According to rVV10, CuAl (P-6m2) (-2.25% uniaxial strain along [0001]) has a minimum optical phonon frequency ω_min at the Γ point (imaginary modes negative) of 181.3 cm⁻¹.
According to LDA, GaAl3O6 (R3) (-0.75% biaxial strain in the (0001) plane) has a minimum optical phonon frequency ω_min at the Γ point (imaginary modes negative) of 225.9 cm⁻¹.
According to LDA, TiSi (Cmmm) (+3% biaxial strain in the (001) plane, other dimensions held) has a minimum optical phonon frequency ω_min at the Γ point (imaginary modes negative) of 120.6 cm⁻¹.
According to r2SCAN, 4H-germanium (P6_3/mmc) (+2% biaxial strain in the (0001) plane) has a minimum optical phonon frequency ω_min at the Γ point (imaginary modes negative) of 51.11 cm⁻¹.
According to MACE-MPA-0 (machine-learned potential), HfIn3N4 (Pm-3m) (on the lattice of HfSc3N4) has a minimum optical phonon frequency ω_min at the Γ point (imaginary modes negative) of 94.07 cm⁻¹.
According to WC, mercuric sulfide (P6_3mc) (+0.75% biaxial strain in the (0001) plane) has a minimum optical phonon frequency ω_min at the Γ point (imaginary modes negative) of 19.10 cm⁻¹.
According to SevenNet-l3i5+D3(BJ) (machine-learned potential), HfTiBr8 (P2) has a minimum optical phonon frequency ω_min at the Γ point (imaginary modes negative) of 26.13 cm⁻¹.
According to PBEsol, In2NP (P-4m2) (on the lattice of In2NAs) has a minimum optical phonon frequency ω_min at the Γ point (imaginary modes negative) of 86.16 cm⁻¹.
According to PBEsol, YGa2AlN4 (Pm) has a minimum optical phonon frequency ω_min at the Γ point (imaginary modes negative) of 117.9 cm⁻¹.
According to PET-OMAD-S (machine-learned potential), Sc2InN3 (Immm) (+2.4% biaxial strain in the (001) plane, other dimensions held) has a minimum optical phonon frequency ω_min at the Γ point (imaginary modes negative) of 130.7 cm⁻¹.
At the r2SCAN level, Ge2SSe3 (C2) (+0.8% uniaxial strain along [001]) shows a minimum optical phonon frequency ω_min at the Γ point (imaginary modes negative) of 58.21 cm⁻¹, a direction-averaged optical dielectric constant of 6.170 and a long-wavelength refractive index n_∞ averaged over polarisation directions of 2.484.
At the PET-MAD-S 1.6 (machine-learned potential) level, Al2NP (P3m1) (+2% biaxial strain in the (0001) plane) shows a minimum optical phonon frequency ω_min at the Γ point (imaginary modes negative) of 170.4 cm⁻¹.
At the PBE level, TiNbN2 (P-6m2) shows a minimum optical phonon frequency ω_min at the Γ point (imaginary modes negative) of 189.8 cm⁻¹.
At the PBE+D3(BJ) level, HfTe2 (P-3m1) shows a minimum optical phonon frequency ω_min at the Γ point (imaginary modes negative) of 104.5 cm⁻¹.
According to PBEsol, TiSi2O6 (C2) (+0.5% biaxial strain in the (100) plane) has a minimum optical phonon frequency ω_min at the Γ point (imaginary modes negative) of 75.12 cm⁻¹, a direction-averaged optical dielectric constant of 2.871 and a long-wavelength refractive index n_∞ averaged over polarisation directions of 1.694.
At the GFN1-xTB (tight binding) level, In2PAs (Pmn21) shows a minimum optical phonon frequency ω_min at the Γ point (imaginary modes negative) of 23.29 cm⁻¹.
According to r2SCAN, K2NaAlF6 (Fm-3m) (+2% biaxial strain in the (111) plane) has a minimum optical phonon frequency ω_min at the Γ point (imaginary modes negative) of 48.75 cm⁻¹, a direction-averaged optical dielectric constant of 1.931, a long-wavelength refractive index n_∞ averaged over polarisation directions of 1.389 and an optical anisotropy Δn (n_e − n_o) of 0.000. In experiments on unstrained K2NaAlF6 (Fm-3m), the refractive index is 1.376 (at 589 nm).
At the PET-OMat-S (machine-learned potential) level, CrReO6 (P4mm) (remark: doubtful: it relaxed to a cell whose proportions differ from the given one's by over 8%) shows a minimum optical phonon frequency ω_min at the Γ point (imaginary modes negative) of -137.2 cm⁻¹.
At the WC level, a nanosheet of zirconium chloronitride (-1.2% biaxial strain in its plane) shows a minimum optical phonon frequency ω_min at the Γ point (imaginary modes negative) of 63.38 cm⁻¹.
At the PET-MAD-S 1.6 (machine-learned potential) level, Si5C3Ge2 (P3m1) shows a minimum optical phonon frequency ω_min at the Γ point (imaginary modes negative) of 28.90 cm⁻¹.
According to PBE+D3(BJ), BiYO2Te (I4mm) (+2.4% uniaxial strain along [100], other dimensions held) has a minimum optical phonon frequency ω_min at the Γ point (imaginary modes negative) of 48.40 cm⁻¹.
At the PBE level, cubic perovskite potassium niobium oxide (+1% biaxial strain in the (001) plane) shows a minimum optical phonon frequency ω_min at the Γ point (imaginary modes negative) of -281.7 cm⁻¹.
At the PET-OMat-S (machine-learned potential) level, B2NP (P3m1) shows a minimum optical phonon frequency ω_min at the Γ point (imaginary modes negative) of 269.2 cm⁻¹.
According to r2SCAN, RuCuAl12 (Amm2) (at 10 GPa) has a minimum optical phonon frequency ω_min at the Γ point (imaginary modes negative) of -30.38 cm⁻¹.